Calculated properties

Sr2SnTiO6 (I4/m, no. 87) was studied in PBE, where its volume equals 12.9 Å³ per atom.
Ba2LaCu3O7 (La-123) (Pmmm, no. 47) was studied in PET-MAD-S 1.6 (machine-learned potential), where its volume equals 13.7 Å³ per atom.
Within PBEsol, L10 CuNi (P4/mmm) (+2% uniaxial strain along [100]) is found to have a volume of 10.9 Å³ per atom.
SmSbTe (P4/nmm) (+2% biaxial strain in the (110) plane) was studied in PBE, where its volume equals 31.3 Å³ per atom.
Within PET-OMAD-S (machine-learned potential), Ti2TaNbRu4 (P4/mmm, no. 123) (+1% uniaxial strain along [110]) is found to have a volume of 14.9 Å³ per atom.
In the lab, unstrained La2TiO5 (Pnma) shows a volume of 15.46 Å³/atom (293 K, diffraction). La2TiO5 (Pnma, no. 62) (+0.8% uniaxial strain along [100]) was studied in PET-OMat-S+D3(BJ) (machine-learned potential), where its volume equals 15.4 Å³ per atom.
K3NbO8 (I-42m, no. 121) was studied in PBEsol, where its volume equals 14.8 Å³ per atom.
Sr2HfSnO6 (P4/mmm) (at 8 GPa) was studied in PBE, where its volume equals 13.4 Å³ per atom.
Within MACE-MPA-0 (machine-learned potential), HfNbO4 (I41/a) is found to have a volume of 11.2 Å³ per atom.
Within PET-OMat-S (machine-learned potential), Cu3O2Se (P-6m2, no. 187) (at 5 GPa) is found to have a volume of 13.3 Å³ per atom.
Within PBEsol, Ta3VC4 (P2_1/m, no. 11) is found to have a volume of 10.5 Å³ per atom.
Within PBEsol, Ba3GeSe4 (P4/mmm, no. 123) is found to have a volume of 32.5 Å³ per atom.
Within PBE, HfSc (Cmmm, no. 65) is found to have a volume of 23.2 Å³ per atom.
In the lab, unstrained Se (P3121) shows a volume of 27.26 Å³/atom (diffraction). t-selenium (+1% biaxial strain in the (0001) plane) was studied in LDA (remark: doubtful: it relaxed to a cell whose proportions differ from the given one's by over 8%), where its volume equals 23.3 Å³ per atom.
In experiments on CuTi (P4/mmm), the volume is 14.08 Å³/atom (diffraction). Within PET-OMat-S (machine-learned potential), B2 CuTi is found to have a volume of 14.6 Å³ per atom.
WAg (Cmmm, no. 65) was studied in PBEsol, where its volume equals 16.1 Å³ per atom.
Within MACE-MPA-0 (machine-learned potential), CdSn5O6 (Cm) is found to have a volume of 18.9 Å³ per atom.
Experiment gives Fe3C (Pnma) a volume of 9.66 Å³/atom (20 K, diffraction). cementite (iron carbide) (Pnma, no. 62) was studied in r²SCAN, where its volume equals 9.6 Å³ per atom.
Within PBEsol, Sc2TiNbAg4 (Pmm2, no. 25) is found to have a volume of 17.7 Å³ per atom.
Within PET-OMat-S (machine-learned potential), Hf3ZrO8 (Pmmm, no. 47) is found to have a volume of 10.9 Å³ per atom.
GaAl3O6 (R3, no. 146) was studied in SevenNet-0+D3(BJ) (machine-learned potential), where its volume equals 8.9 Å³ per atom.
When unstrained NbAs (I41md) is measured, the volume is 17.39 Å³/atom (diffraction). NbAs (niobium arsenide) (I4_1md, no. 109) (+3% uniaxial strain along [100]) was studied in PET-OMat-S+D3(BJ) (machine-learned potential), where its volume equals 17.4 Å³ per atom.
Within PBE, ZrTaMn (Imma, no. 74) is found to have a volume of 17.4 Å³ per atom.
Within PBE, Hf3Si3N8 (P-6) is found to have a volume of 13.7 Å³ per atom.
GaAlP2 (P-4m2, no. 115) was studied in PBEsol, where its volume equals 20.3 Å³ per atom.
Within PET-OMAD-S (machine-learned potential), Pb2ZrTiO6 (I4mm) (-1% biaxial strain in the (001) plane) is found to have a volume of 13.3 Å³ per atom.
In the lab, Si2N2O (Cmc21) at ambient pressure shows a volume of 11.76 Å³/atom (diffraction). Within LDA, Si2N2O (Cmc21) (at 16 GPa) is found to have a volume of 9.9 Å³ per atom.
YLuRu6C4 (P6/mmm) (+1.5% biaxial strain in the (0001) plane) was studied in PBEsol, where its volume equals 12.4 Å³ per atom.
Experimentally, unstrained PtZn (P4/mmm) has a volume of 14.40 Å³/atom (diffraction). L10 PtZn (P4/mmm, no. 123) (-2.4% biaxial strain in the (001) plane) was studied in PBEsol, where its volume equals 13.8 Å³ per atom.
Within PBE, HfZrO4 (HZO) (Pc, no. 7) (+1% biaxial strain in the (100) plane) is found to have a volume of 11.6 Å³ per atom.
Within LDA, GeSn4C5 (R3m, no. 160) is found to have a volume of 14.7 Å³ per atom.
HfNbN2 (C2/m) (-1.2% uniaxial strain along [100]) was studied in PET-OMat-S (machine-learned potential), where its volume equals 11.2 Å³ per atom.